Formula & Space group & Case & Theory & Result & experimental value \\
\hline
TlAuCl4 & C2/m & - & HSE & theoretical smallest valence-to-conduction band separation at the same k-point 2.10 eV & - \\
MgTi3N4 & R-3m & - & r²SCAN & V/N 9.6 A^3/atom & - \\
Br3 Cl3 Sb1 Y1 & No. 146 & - & HSE06+D3 & magnetic moment 0.00 μ_B/atom & - \\
A15 niobium-tin & No. 223 & - & r²SCAN & V/N 18.6 A^3/atom & volume = 18.49 Å³/atom (diffraction) \\
BaAc2AgO5 & P4/mbm & - & r²SCAN & density 8.27 g/cm³; signed distance to the hull of all other phases (positive above) 85 meV atom⁻¹; atomization energy per atom 5.56 eV atom⁻¹ & - \\
double perovskite lanthanum magnesium titanate & - & - & r²SCAN & signed distance to the hull of all other phases (positive above) 39 meV atom⁻¹; atomization energy per atom 6.66 eV atom⁻¹ & - \\
LiMgIn$_5$ intermetallic & No. 123 & - & r²SCAN & density 6.02 g/cm³; signed distance to the hull of all other phases (positive above) 51 meV atom⁻¹; atomization energy per atom 2.30 eV atom⁻¹; total density of states (TDOS) at E$_F$ 0.36 per eV per atom & - \\
Ni$_2$Ga$_3$ intermetallic & No. 164 & - & a learned potential & lowest two-atom swap energy from a machine-learned potential (MLIP-relaxed cells, no DFT relaxation) 1.85 eV; MLIP energy of the most stable alternative ordering relative to the crystal (smallest cells, or any cell if clearly below the crystal, relaxed with the MLIP but not DFT) 307 meV atom⁻¹ & - \\
sodium platinum boride (NaPtB) & No. 55 & wavelength: 413, thickness: 10 & r²SCAN, from the optical spectrum & intraband plasma frequency 4.30 eV & - \\
As1 F1 Sr1 Zn1 & No. 129 & - & r²SCAN+rVV10 & V/N 18.8 A^3/atom & - \\
rhodium silver hydride (RhAgH$_2$) & No. 166 & - & r²SCAN & E$_f$ -0.01 eV atom⁻¹ & - \\
tin monosulfide (SnS) & No. 129 & - & r²SCAN+rVV10 & V/N 25.6 A^3/atom & SnS (Pnma): volume = 24.31 Å³/atom (diffraction) \\
YMg2Pt & Fm-3m & - & r²SCAN & width of the hyperbolic energy window 0.00 eV; chroma C* 6; L* colour parameter 76; a* value 6; b* value -2; smallest principal plasma frequency ħω_p 4.33 eV & - \\
CuAu-type NaBi & - & - & r²SCAN+rVV10 & V/N 27.7 A^3/atom & - \\
ordered AlBr$_{1.5}$Cl$_{1.5}$ & No. 157 & - & HSE & theoretical smallest valence-to-conduction band separation at the same k-point 5.15 eV & - \\
I1 P1 Th1 & No. 129 & - & r²SCAN+rVV10 & V/N 30.2 A^3/atom & - \\